[PBEsol+D3] In3Sb3Se2STe6, atomically thin sheet (remark: doubtful: it includes the strain energy of another functional's geometry): ΔE_mix vs. isostructural 2D InSbSeTe2 and 2D InSbSTe2 = -0.470 meV/atom
[HSE06] luzonite-type In0.25Ga0.75N: calculated energy gap = 2.20 eV; vs observed: In0.25Ga0.75N (alloy, wurtzite, P63mc): band gap = 2.71 eV (film, spectroscopic ellipsometry)
[RPBE] YTaC2 (yttrium tantalum carbide) (space group R-3m), (11-20) slab, 8.1 Å thick film: calculated energy gap = 0.00 eV
[PBE] Sc2O3 (scandium oxide) (space group R-3c): formation energy from the elements = -3.51 eV atom⁻¹; vs observed: Sc2O3 (Ia-3): formation enthalpy = -1909.9 kJ/mol (298 K)
[WC] GaAlInScO6 (space group R3): formation energy from the elements = -2.52 eV atom⁻¹
[SevenNet-l3i5 (machine-learned potential)] Zr4CN (space group Cmmm): formation energy from the elements = -0.91 eV atom⁻¹
[r2SCAN] LaSO (space group Cmce), (1 1 0) slab, 10.9 Å thick film: specific surface energy = 0.97 J m-2
[LDA] Re3MoO12 (rhenium molybdenum oxide) (space group P4/mmm), neutral O-site vacancy (site 4 of 4), 32-atom host supercell: density of states N(E) averaged over approximately E_F ± 0.4 eV = 0.272 states/eV per atom
[HSEsol] Ga2AlN3 (gallium aluminum nitride) (space group P63mc): calculated widest gap in the density of states around E_F = 3.777 eV, calculated occupied-unoccupied gap = 3.777 eV; vs observed: Ga2AlN3 (alloy, P63mc): band gap = 4.09 eV (film, photoluminescence peak)
[PET-OMAD-S (machine-learned potential)] SnZnPAs (space group Cc), (0 1 0) slab, 12.3 Å thick film: specific surface energy = 0.69 J m-2
[PBEsol] ScAlO3 (scandium aluminum oxide) (space group R3c), Pb substituting for Al, 12.5% Pb doping: calculated widest gap in the density of states around E_F = 2.052 eV, calculated occupied-unoccupied gap = 0.172 eV
[PBE] ordered Hg0.5Zn0.5S (space group P3m1), (11-20) slab, 3.9 Å thick film: EA = 3.66 eV
[RPBE] L10 CuNi (remark: doubtful: the average over energy may be far from the value at the Fermi level itself, and can even change the other way): density of states N(E) averaged over approximately E_F ± 0.4 eV = 1.208 states/eV per atom
[RPBE] ordered Hg0.5Zn0.5S0.5Se0.5 (space group P3m1), (11-20) slab, 4.0 Å thick film: EA = 3.35 eV
[HSE06] ordered Al0.5In0.5CuO2 (space group P-3m1), (11-20) slab, 7.8 Å thick film: calculated min. direct gap = 1.491 eV
[rev-vdW-DF2] L12 Pb3La: bulk modulus B_0 = 47 GPa